Computed values

Pb substituting for Cu in delafossite YCuO2 (R-3m) (1 in 7) was studied in GGA-PBEsol, where its net μ_spin per cell equals 1 μB and its highest spin moment of any atom equals 0.061 μB. The (010) surface of TiVO4 (Pmn21) (11.1 Å film) was studied in GGA-PBE, where its highest spin moment of any atom equals 0.974 μB. Within SevenNet-0 (machine-learned potential), the B4 magnesium monoxide(101̄0) surface (8.6 Å thick) is found to have a surface energy σ of 1.26 J/m². As measured, MgO (Fm-3m) has a mean surface energy of 1.2 J/m² (approximate experimental value). Within GGA-PBE, Zn substituting for Ni (site 3 of 3) in Ni5Te8 (P-3m1) (1 in 10) is found to have an a of 7.900 Å, a lattice constant c of 5.313 Å, an average nearest-neighbor distance at the 8-coordinate dopant site of 2.750 Å and a relative variation of the volume per atom of 0.857 %. Within LDA, the neutral Va_Te defect (next to 1 Hg and 3 Zn) in HgZnSeTe (#3) (24 atoms per supercell) is found to have a calculated max. energy gap near EF of 0.333 eV and a calculated energy gap between occupied and unoccupied states of 0.333 eV. Within GGA-PBEsol, the TiMoN₂(112̄0) surface (#187) (4.3 Å thick) is found to have a nearest-neighbor distance averaged over all atoms of 2.026 Å, a film thickness t from the outermost nuclear positions of 2.677 Å and a minimum distance between any two atoms of 1.983 Å. The (11-20) surface of HfZrSe4 (R-3m) (9.9 Å film) was studied in GGA-PBEsol, where its nearest-neighbor distance averaged over all atoms equals 2.615 Å, its film thickness t from the outermost nuclear positions equals 9.129 Å and its minimum distance between any two atoms equals 2.600 Å. Within GGA-PBE, a neutral Ga vacancy in SC16 GaAs (Pa-3) (32-atom cell, Ga-rich) is found to have an E_f of 1.82 eV. Within r²SCAN, the Ti₂CN(110) surface (#123) (12.9 Å thick) is found to have an electronic density of states near the Fermi level (within about 0.2 eV) of 0.302 states/eV per atom. Within HSEsol, the neutral Va_O defect (site 2 of 8) in CaCdBi₄O₁₂ (#6) (36 atoms per supercell) is found to have a calculated max. energy gap near EF of 0.994 eV and a calculated energy gap between occupied and unoccupied states of 0.994 eV. CdAlGaS₄ (#82) was studied in LAK (remark: doubtful: it includes the strain energy of another functional's geometry), where its formation enthalpy equals -1.08 eV/atom. The (11-20) surface of CaHCl (P63/mmc) (7.7 Å film) was studied in GGA-PBE, where its calculated electronic band gap equals 3.34 eV. The Zn_Ga defect (next to 3 As and 1 Sb) in ordered GaAs₀.₅Sb₀.₅ (#156) (1/18 substitution) was studied in MACE-MPA-0 (machine-learned potential), where its energy of substitution equals 0.09 eV. zirconium triselenide (ZrSe₃) (#11) was studied in PBE+D3(BJ), where its electronic density of states near the Fermi level (within about 0.2 eV) equals 0.104 states/eV per atom. Within GGA-PBE, PdCuSi₃Ge (#160) is found to have a formation enthalpy of 0.00 eV/atom. Within PBE+D3(BJ), a free-standing 2D crystal of Sb₂SSeTe (#160) (thickness 1 layer) (remark: doubtful) is found to have an ionisation energy of 5.44 eV. BaCa₂F₆ (#71) was studied in HSE06@PBE, where its calculated minimum vertical band gap equals 8.839 eV. ordered GeS₀.₂Te₀.₈ (#8) was studied in HSE06@PBE, where its calculated electronic band gap equals 0.87 eV. Within GGA-PBEsol, a neutral O interstitial in Zr2CN (R-3m) (28-atom cell) is found to have an electronic density of states near the Fermi level (within about 0.4 eV) of 0.211 states/eV per atom. CSi₃ (#160) was studied in PET-MAD-S 1.6 (machine-learned potential), where its formation enthalpy equals 0.27 eV/atom. A free-standing 2D crystal of BiSbSeTe₂ (#10) (2 ML) was studied in HSE, where its electron affinity χ equals 4.37 eV. The Ag_Si defect (site 2 of 2) in ordered Sn₀.₂₅Si₀.₇₅O₂ (#65) (1/6 substitution) was studied in GGA-PBEsol (remark: doubtful), where its calculated max. energy gap near EF equals 2.135 eV. the TlIn(112̄0) surface (#166) (8.7 Å thick) was studied in revPBE, where its surface energy σ equals 0.24 J/m². Within PET-OMAD-S+D3(BJ) (machine-learned potential), the YScAlN₃(112̄0) surface (#156) (8.0 Å thick) is found to have a surface energy σ of 2.88 J/m². lanthanum copper oxysulfide (LaCuOS) (#129) was studied in PBEsol+U, where its calculated max. energy gap near EF equals 1.967 eV and its calculated energy gap between occupied and unoccupied states equals 1.967 eV. In the lab, it shows a band gap of 3.14 eV (tetragonal layered LaCuOS-type, powder, optical absorption edge). Within LDA, Cd substituting for In in beta-InSe (P63/mmc) (under -4.5% of biaxial strain in the (0001) plane, 1 in 16) (remark: doubtful) is found to have a net μ_spin per cell of 0.001 μB and a highest spin moment of any atom of 0.000 μB. ordered Na₀.₇₅Li₀.₂₅H (#221) was studied in PW91, where its bulk modulus B0 equals 26 GPa. The (110) surface plane of rubidium silicofluoride (Rb₂SiF₆) (#225) (9.2 Å thick) was studied in GGA-PBE, where its ionisation energy equals 7.99 eV. ThCoSi₃ (#107) was studied in r²SCAN, where its electronic density of states near the Fermi level (within about 0.4 eV) equals 0.328 states/eV per atom. Within AM05, the Cr₂TiS₄(001) surface (#12) (15.8 Å thick) is found to have an electron work function of 4.67 eV. the IrPdSi₂(100) surface (#31) (3.5 Å thick) was studied in GGA-PBE, where its electronic density of states near the Fermi level (within about 0.4 eV) equals 0.610 states/eV per atom. Within PBEsol+D3, Be₃PBi (#25) is found to have a calculated electronic band gap of 0.00 eV.